ordered In<sub>0.2</sub>Al<sub>0.8</sub>N (space group I-4) by HSE → computed bandgap energy 4.1 eV [observed: In0.2Al0.8N (alloy, P63mc): band gap 4.44 eV (film, in the basal plane, 300 K, spectroscopic ellipsometry)]
Na3TlLa3YSe8 (space group R-3m) by r²SCAN+rVV10 → formation energy per atom -1.9 eV atom⁻¹